Calculated properties

wurtzite zinc monosulfide; PBE (remark: without LO-TO splitting); ω_max(Γ): 321 cm^-1 [measured: ZnS (F-43m): highest zone-centre phonon = 277 cm⁻¹ (Raman scattering at room temperature)]